Calculated properties

Q: What does SevenNet-0+D3(BJ) (machine-learned potential) give for SnGeSi6O16 (space group C2/m, monoclinic)?
A: The formation energy per atom is -2.45 eV per atom.

Task: estimate the DFT-PBEsol result for ScInN2 (space group C2/m, monoclinic).
Answer: cell parameter a 10.69 Å, cell length b 3.231 Å, cell length c 9.113 Å, density 6.590 g/cc, mean distance to the closest neighbouring atom 2.239 Å and β angle of the conventional unit cell 115.5 °

Q: What does r2SCAN+D3(BJ) give for Sb replacing Mo in MoRe3S4Te4 (space group R3m, rhombohedral) (1 in 4)?
A: The density of states within about 0.4 eV of the Fermi energy is 0.267 states/eV per atom.

Q: What does MACE-MPA-0 (machine-learned potential) give for MnVO4 (space group Cmmm, orthorhombic)?
A: The lowest Γ-point phonon frequency excluding acoustic modes (imaginary reported as negative) is -233.1 cm^-1.

Q: What does DFT-PBEsol give for MgHg2ZnS4 (space group P3m1, trigonal)?
A: The volume is 23.1 Å^3/atom.

Q: What does DFT (r2SCAN) give for a neutral Pb-on-Mg antisite in MgPb2SSe2 (space group P-3m1) (24-atom cell)?
A: The average displacement of first-nearest-neighbor atoms away from the defect site is 0.162 Å and the maximum change in position of a host atom is 0.162 Å.

Task: estimate the DFT-PBE result for a sheet of TiPtS3Te (remark: doubtful).
Answer: density of states within about 0.4 eV of the Fermi energy 0.259 states/eV per atom

Q: What does PBE+D3(BJ) give for a sheet of HfTe2 (space group P-3m1, trigonal) (5 layers)?
A: The vacuum work function is 4.76 eV.

Q: What does HSE03 give for Y2TaNbO8 (space group C2, monoclinic)?
A: The theoretical widest gap in the density of states around E_F is 4.959 eV and the theoretical energy of the lowest unoccupied state relative to the highest occupied state is 4.959 eV.

Q: What does DFT-PBE give for B33 ZrNi (space group Cmcm)?
A: The formation energy per atom is -0.47 eV per atom.
In the lab, ZrNi (Cmcm) shows a formation enthalpy of -97.1 kJ/mol, or -0.503 eV/atom (powder, calorimetry).

Q: What does DFT-PBE give for Cd2Hg3Se2Te3 (space group Cm)?
A: The lowest Γ-point phonon frequency excluding acoustic modes (imaginary reported as negative) is 20.17 cm^-1.

Q: What does DFT-PBEsol give for Na9SbP2 (space group Immm, orthorhombic)?
A: The formation energy per atom is -0.32 eV per atom.

Task: estimate the vdW-DF-C09 result for a sheet of SnGeS2Se2 (space group Pm, monoclinic) (3 layers) (remark: doubtful).
Answer: ionization potential 5.76 eV

Task: estimate the PBE+D3(BJ) result for the (11-20) surface of InGaNAs (space group P3m1) (7.6 Å film).
Answer: ionization potential 5.11 eV

Task: estimate the PBE+D3(BJ) result for Ge substituting for Ga in InGaSeTe (space group P-6m2) (under -0.5% of biaxial strain in the (0001) plane (on the ordered crystal's own axes), 1 in 8).
Answer: cell parameter a 4.024 Å, cell length c 16.76 Å, mean dopant–neighbour distance over the 4 closest atoms 2.595 Å and relative change in volume per atom 0.114 %

Task: estimate the DFT-PBEsol result for a (001) slab of TiNbN2 (space group I41/amd, tetragonal) (6.4 Å film) (remark: doubtful).
Answer: vacuum work function 2.89 eV